{"compound": "Zr-Ti-Cu-Ag compound Zr₆Ti₄CuAg", "space_group": "I4/mmm", "method": "PBEsol", "wavenumber of the lowest-lying optical phonon at the Brillouin zone centre (negative if imaginary) [cm-1]": 77.59}
{"compound": "CsCl-type caesium iodide", "method": "PBEsol", "remark": "without LO-TO splitting", "highest Γ-point phonon frequency [cm-1]": 58, "experiment": "highest zone-centre phonon = 63.71 cm⁻¹ (measured phonon dispersion)"}
{"compound": "SnGe5Si2", "space_group": "P3m1", "method": "LDA", "near-Fermi-level density of states (DOS, window half-width ≈ 0.2 eV) [states/eV per atom]": 0.083}
{"compound": "Ti3AlC", "space_group": "Pm-3m", "system": "+2.4% biaxial strain in the (001) plane, other dimensions held", "method": "HSE06", "near-Fermi-level density of states (DOS, window half-width ≈ 0.2 eV) [states/eV per atom]": 0.473, "energy relative to the unstrained structure [meV per atom]": 21.02, "average in-plane stress (σxx + σyy)/2 (tensile > 0) [GPa]": 9.166}
{"compound": "Sc-Zn-Ga compound Sc₃ZnGa₂", "space_group": "P4/mmm", "method": "rVV10", "near-Fermi-level density of states (DOS, window half-width ≈ 0.2 eV) [states/eV per atom]": 0.610}
{"compound": "CsCd4P3", "space_group": "P4/mmm", "method": "PBEsol", "wavenumber of the lowest-lying optical phonon at the Brillouin zone centre (negative if imaginary) [cm-1]": 38.36, "lattice thermal conductivity at 300 K, averaged over x, y and z [W/m·K]": 1.125, "κL (⊥ c, 300 K) [W/m·K]": 1.475, "κph ∥ c at 300 K [W/m·K]": 0.426, "lattice thermal conductivity (κxx + κyy + κzz)/3 at 300 K with one isotope per element [W/m·K]": 1.130}
{"compound": "TaNb₂S₂Se₄", "space_group": "P3m1", "method": "HISS+SOC", "computed energy gap [eV]": 0.00}
{"compound": "PbHg4S5", "space_group": "Imm2", "method": "r²SCAN", "computed energy gap [eV]": 0.95}
{"compound": "Ir-Cu-Zn compound Ir₂CuZn₃", "space_group": "Cmmm", "system": "on the lattice of Ir2AuZn3", "method": "optB86b-vdW", "near-Fermi-level density of states (DOS, window half-width ≈ 0.2 eV) [states/eV per atom]": 0.214}
{"compound": "reidite (ZrSiO4)", "space_group": "I41/a", "system": "at 10 GPa", "method": "PBEsol", "computed energy gap [eV]": 4.40, "experiment": "ZrSiO4 (I41/amd) at ambient pressure: band gap = 7.1 eV (estimate from synchrotron-excited luminescence spectra)"}
{"compound": "V-Al compound V₂Al", "space_group": "Cmcm", "method": "PBEsol", "remark": "without LO-TO splitting", "highest Γ-point phonon frequency [cm-1]": 390}
{"compound": "Mo-Co compound MoCo₂", "space_group": "Cmcm", "system": "at 10 GPa", "method": "r²SCAN", "near-Fermi-level density of states (DOS, window half-width ≈ 0.2 eV) [states/eV per atom]": 0.978}
{"compound": "pseudobrookite-type dialuminium titanium pentaoxide", "system": "-2% uniaxial strain along [001]", "method": "PBEsol", "wavenumber of the lowest-lying optical phonon at the Brillouin zone centre (negative if imaginary) [cm-1]": 175.2, "orientationally averaged electronic relative permittivity εr,∞": 4.152, "orientationally averaged refractive index in the long-wavelength limit": 2.038, "experiment": "unstrained Al2TiO5 (orthorhombic, Cmcm): refractive index = 1.98 (at 589 nm, least principal value)"}
{"compound": "hafnium aluminum carbide (Hf₅AlC₂)", "space_group": "P6̄m2", "method": "r²SCAN", "room-temperature resistivity [μΩ-cm]": 36.0}
{"compound": "Cd3SbClI2", "space_group": "Pm", "method": "HSE12s", "remark": "without LO-TO splitting", "highest Γ-point phonon frequency [cm-1]": 196}
{"compound": "W-Ag compound W₅Ag", "space_group": "Cmmm", "system": "+1% biaxial strain in the (001) plane", "method": "r²SCAN", "wavenumber of the lowest-lying optical phonon at the Brillouin zone centre (negative if imaginary) [cm-1]": -32.98}